Simulation summary

Calculations on W2Co4CuNi [P4/nmm] (on the lattice of W2Rh4CuNi) with PBEsol yield a magnetic moment of 0.06 μB/atom. Calculations on TiAlO₃ [R3m] with Hartree-Fock yield a max. atomic spin moment ms of 0.930 μ_B and a median optical transition energy of 22.06 eV. With HSE06, we obtain for Mn₂Fe₂Pd₃ [Imm2] (remark: doubtful: it includes the strain energy of another functional's geometry) a heat of formation of 0.04 eV per atom. Calculations on RbLiZrF₆ [P312] with PBEsol yield a bulk elastic modulus of 26 GPa. Calculations on Lu3O4At [P4/mmm] with r2SCAN yield a hole effective mass (harmonic mean over directions) of 1.173 m_0 and a median optical transition energy of 7.430 eV. With GW (G₀W₀@HSE06), we obtain for SrSnTi₂O₆ [R3] (in the SrSnHf₂O₆ lattice) a calculated smallest direct gap of 3.566 eV. With r2SCAN+rVV10, we obtain for Sn₅Te₆ [R-3m] a heat of formation of -0.27 eV per atom. With TPSS, we obtain for CSi₄ [Imm2] a calculated band-gap energy of 0.00 eV. Experiment gives Si0.8C0.2 (alloy, amorphous) a band gap of 2.0 eV (film, plasma-deposited from SiH4 and C2H4). With HISS, we obtain for SrAg2Te2 [P-3m1] a volume of 29.6 Å^3/atom. Calculations on Cd₂OSe [I-42d] with SCAN (remark: doubtful: it includes the strain energy of another functional's geometry) yield a heat of formation of -0.89 eV per atom. Calculations on gallium antimonate [Pnc2] with mBEEF (remark: doubtful) yield a hole effective mass (harmonic mean over directions) of 1.809 m_0. Calculations on ZrMo3S5Te3 [P3m1] with LDA (remark: doubtful: it includes the strain energy of another functional's geometry) yield a heat of formation of -0.91 eV per atom. With r2SCAN+rVV10, we obtain for TaSn₂PtS₈ [P2/m] (under biaxial strain of +1% in the (001) plane) a strain energy per atom of 2.186 meV atom⁻¹ and an avg. in-plane stress (+ = tension) of 1.605 GPa. Calculations on Zn₃Se₂S [Pm] with HSE06 yield a calculated band-gap energy of 2.69 eV. Calculations on Cu₂HgPbS₃Se [Cc] with PET-OMAD-S (machine-learned potential) yield a volume of 22.3 Å^3/atom. Calculations on V₂TiZr₂N₅ [R3m] (+0.75% strain applied along the [0001] axis) with SG4 yield an electronic DOS in a window of about ±0.2 eV centered on the Fermi energy of 0.497 states/eV per atom, a strain energy per atom of 0.454 meV atom⁻¹ and a uniaxial stress σ (positive in tension) of 2.393 GPa. Calculations on Ba₂AuO₂F [R-3m] with r2SCAN yield a volume of 22.3 Å^3/atom. Calculations on Zr₂N₂Te [Immm] (under biaxial strain of +3% in the (001) plane) with HSE06 yield a strong optical absorption onset E_onset at 10 μm⁻¹ of 3.036 eV, a reflectivity at 589 nm of 26.21 %, a refractive index n (λ = 589 nm) of 3.096, a k (589 nm) of 0.066, a refractive index n (λ = 193 nm) of 1.873 and a k (193 nm) of 1.556. Calculations on Ga6O [R-3m] with MACE-MPA-0 (machine-learned potential) (remark: without LO-TO splitting) yield a highest optical phonon frequency at Γ of 506 cm⁻¹. With rev-vdW-DF2, we obtain for ZnS₂C₂Se₆F₆ [R-3] (4 GPa) a calculated band-gap energy of 0.00 eV. With rVV10, we obtain for C₈H₁₀N₂O₃ [Cc] (8 GPa) (remark: doubtful: the cell isn't fully relaxed) a lowest zone-center optical phonon frequency (negative if imaginary) of 82.30 cm⁻¹. Calculations on CrAs₂Se₆ [R3] with rev-vdW-DF2 yield a lattice parameter along the a axis of 6.359 Å, a c of 19.92 Å, a density of 4.825 g cm⁻³, an average nearest-neighbor distance of 2.415 Å, a minimum first-shell coordination distance d_min of As of 2.399 Å and a maximum first-shell As–neighbour separation r_max of 2.433 Å. Calculations on Pd₅Pt [P-62m] with PBEsol (remark: without LO-TO splitting) yield a highest optical phonon frequency at Γ of 220 cm⁻¹. With PET-OMat-S (machine-learned potential), we obtain for Fe2Mn3Pt [P-3m1] (-2.4% biaxial strain in the (0001) plane) a volume of 12.1 Å^3/atom. With r2SCAN+D3(BJ), we obtain for CH7N7O4 [Pc] (-2% biaxial strain in the (001) plane) a lattice parameter along the a axis of 3.320 Å, a b of 7.135 Å, a c of 14.13 Å, a density of 1.803 g cm⁻³, an average nearest-neighbor distance of 1.116 Å and a minimum first-shell coordination distance d_min of O of 1.223 Å. In the lab, CH7N7O4 (Pc) shows a = 3.599 Å (single crystal, 293 K, single-crystal X-ray diffraction, on the paper's own axes). With HSE06, we obtain for sodium tantalate [Pnma] (3 GPa) a calculated smallest direct gap of 3.894 eV and a hole effective mass (harmonic mean over directions) of 1.955 m_0. In the lab, NaTaO3 (orthorhombic perovskite, Pnma) at ambient pressure shows a band gap of 4.0 eV. With PBEsol, we obtain for cubic potassium tantalate (under biaxial strain of +1% in the (110) plane) a CBM effective mass of 0.39 m_0. Experiment gives KTaO3 (Pm-3m) an electron mass of 0.5 m_e (density-of-states, degenerate n-type, Schottky barrier tunnelling). Calculations on ordered PbZr₀.₇₅Ti₀.₂₅O₃ [P4/mmm] (2 GPa) with PBEsol yield a volume of 13.5 Å^3/atom. With HSE06, we obtain for Cd₂CrAl₃O₈ [R-3m] a volume of 10.7 Å^3/atom. With PET-OMAD-S (machine-learned potential), we obtain for Zr₂V₂C₃ [C2/m] a G_VRH of 126.9 GPa, an E_Hill of 311.3 GPa, a Poisson's ratio (Voigt–Reuss–Hill average) of 0.226, a longitudinal wave velocity of the polycrystalline aggregate of 7.572 km/s, a transverse sound velocity vt of the polycrystalline aggregate of 4.503 km/s and a θD^el of 645.8 K. With PBEsol, we obtain for UFe₂Si₂ [I4/mmm] (under biaxial strain of +2.25% in the (001) plane) a strain perpendicular to the (001) plane of -1.337 %. With r2SCAN, we obtain for Ag₃Mn₃VS₈ [R-3m] (under biaxial strain of +1.5% in the (0001) plane) a magnetic moment of 0.87 μB/atom.